Simulation summary

Q: What does HSE give for the monoclinic K3BAs2(11-1) surface (C2/c, no. 15) (outermost layer K, subsurface As, from the bulk band edges)?
A: The IP is 3.3 eV.

Q: What does HSE give for the rhombohedral RbYO2(0001) surface (R-3m, no. 166) (outermost layer half a plane of Rb, subsurface O, from the bulk band edges) (remark: The ionisation energy lies outside the usual range, so it may be wrong)?
A: The IP is 2.2 eV.

Q: What does r2SCAN+U give for the monoclinic Ca2V3O8(100) surface (C2/m, no. 12) (outermost layer Ca, subsurface 4 O, from the bulk band edges)?
A: The IP is 2.4 eV.

Task: estimate the r2SCAN+U result for the monoclinic Sr2La2Cr3MoO12(11-3) surface (C2/m, no. 12) (outermost layer 4 O, subsurface O, from the bulk band edges).
Answer: IP 5.0 eV

Task: estimate the r²SCAN result for the (10-10) surface of Er2O2Se (P-3m1) (ending in half a plane of Se over ErO, from the bulk band edges) (remark: 4f levels left out).
Answer: IP 5.8 eV

Q: What does HSE give for the (11-212) surface of SrZnCr2O8 (R-3) (ending in 2 O (out of SrZnCr2O8) over SrZnCr2O6 (out of SrZnCr2O8) and SrZnCr2O8, from the bulk band edges)?
A: The IP is 9.0 eV.

Q: What does r²SCAN give for the triclinic terbium pyrosilicate(01-1) surface (P-1, no. 2) (outermost layer 3 O, subsurface O, from the bulk band edges) (remark: 4f levels left out)?
A: The IP is 7.6 eV.

Task: estimate the HSE result for the tetragonal NaAlTe2(100) surface (I4/mcm, no. 140) (outermost layer Te, subsurface NaAl, from the bulk band edges).
Answer: IP 6.0 eV

Task: estimate the HSE result for the monoclinic TcSbO2F8(001) surface (P21/c, no. 14) (outermost layer half a plane of F, subsurface half a plane of F, O, F and TcF2, from the bulk band edges).
Answer: IP 11.4 eV

Q: What does r2SCAN+rVV10 give for the tetragonal HgAl2Te4(100) surface (I-4, no. 82) (outermost layer Te, subsurface half a plane of Te and HgAl2, from the bulk band edges)?
A: The IP is 6.0 eV.

Task: estimate the HSE result for the tetragonal Sr2Cu3O4Cl2(103) surface (I4/mmm, no. 139) (outermost layer O2Cl, subsurface Sr, from the bulk band edges).
Answer: IP 5.5 eV

As measured, C (diamond, Fd-3m) has an ionisation energy of 6.02 eV (298 K, photoelectric threshold).
Task: estimate the HSE result for the (110) surface of C (Fd-3m) (ending in C over C, from the bulk band edges).
Answer: IP 6.8 eV

Task: estimate the r2SCAN+rVV10 result for the monoclinic bismuth disulfide(100) surface (P21, no. 4) (outermost layer Bi, subsurface S, from the bulk band edges).
Answer: IP 5.2 eV

Q: What does HSE give for the hexagonal RbCd(CO3)F(10-10) surface (P-6m2, no. 187) (outermost layer CdF, subsurface O, from the bulk band edges)?
A: The IP is 7.3 eV.

Q: What does r²SCAN give for the (105) surface of tetragonal BaO2 (I4/mmm) (ending in half a plane of BaO2 over BaO2, from the bulk band edges)?
A: The IP is 3.9 eV.

Task: estimate the HSE result for the trigonal MgZnCoF6(10-10) surface (P-31c, no. 163) (outermost layer ZnF2 (out of ZnCoF4), subsurface CoF2 (out of ZnCoF4) and Mg2F4, from the bulk band edges).
Answer: IP 7.2 eV

Task: estimate the HSE result for the orthorhombic SnBrCl(101) surface (Pnma, no. 62) (outermost layer 2 Br, subsurface Sn, from the bulk band edges).
Answer: IP 6.9 eV

Q: What does r2SCAN+U give for the cubic double perovskite Sr2CrTaO6(100) surface (outermost layer Sr2O2, subsurface CrTaO4, from the bulk band edges)?
A: The IP is 3.4 eV.

Task: estimate the HSE result for the rhombohedral lanthanum nickel manganese oxide(11-20) surface (outermost layer O, subsurface O and O, from the bulk band edges).
Answer: IP 6.6 eV

Q: What does r²SCAN give for the θ-aluminum(III) oxide(20-1) surface (outermost layer Al, subsurface O, from the bulk band edges)?
A: The IP is 8.3 eV.

Task: estimate the r²SCAN result for the hexagonal Mg3MnH7(21-30) surface (P63/mmc, no. 194) (outermost layer half a plane of H, subsurface 2 H (out of Mg2H3), Mg2H (out of Mg2H3), half a plane of H and Mg2Mn2, from the bulk band edges).
Answer: IP 4.2 eV

Task: estimate the HSE result for the enargite-type copper selenophosphate(010) surface (outermost layer Cu2Se2, subsurface PSe, from the bulk band edges).
Answer: IP 5.3 eV

Q: What does r²SCAN give for the monoclinic AgSbSO2F6(010) surface (P21/c, no. 14) (outermost layer O (out of SO), subsurface F, O, S (out of SO), 2 F, Ag (out of AgSb), Sb (out of AgSb), 2 F, O (out of SO), F, F, F, O, S (out of SO) and 2 F, from the bulk band edges)?
A: The IP is 8.4 eV.

Experiment gives Cs2AgBiBr6 (cubic double perovskite, Fm-3m) an ionisation energy of 5.75 eV (film, UPS).
Q: What does r2SCAN+rVV10 give for the (100) surface of Cs2AgBiBr6 (Fm-3m) (ending in half a plane of Cs2Br2 over AgBiBr4, from the bulk band edges)?
A: The IP is 4.7 eV.

Task: estimate the r2SCAN+U result for the (110) surface of La3MoO7 (Cmcm) (ending in half a plane of O over 2 O and La, from the bulk band edges).
Answer: IP 4.5 eV

Task: estimate the HSE result for the (101) surface of AgCrHfS4 (Imma) (ending in half a plane of Cr over Ag, from the bulk band edges).
Answer: IP 5.2 eV

Task: estimate the r2SCAN+rVV10 result for the rhombohedral platinum(IV) selenide(0001) surface (R-3m, no. 166) (outermost layer Se, subsurface Pt, from the bulk band edges).
Answer: IP 5.3 eV

Q: What does HSE give for the (110) surface of YAg3P2S8 (C2/c) (ending in AgS over Ag and S, from the bulk band edges)?
A: The IP is 5.8 eV.

Q: What does r²SCAN give for the tetragonal Zr2Pt2GaBi(112) surface (I-42d, no. 122) (outermost layer Zr, subsurface Zr and Pt, from the bulk band edges)?
A: The IP is 3.5 eV.

Q: What does r²SCAN give for the (110) surface of CuAlTeSe (Cc) (ending in Te over Al, from the bulk band edges)?
A: The IP is 5.2 eV.

Task: estimate the r²SCAN result for the cubic zirconium(IV) pyrophosphate(100) surface (Pa-3, no. 205) (outermost layer O, subsurface P, from the bulk band edges).
Answer: IP 9.9 eV

Task: estimate the r²SCAN result for the triclinic ordered CuIn0.5Al0.5Se0.5S1.5(10-1) surface (P1, no. 1) (outermost layer S, subsurface In, S and Al, from the bulk band edges).
Answer: IP 5.4 eV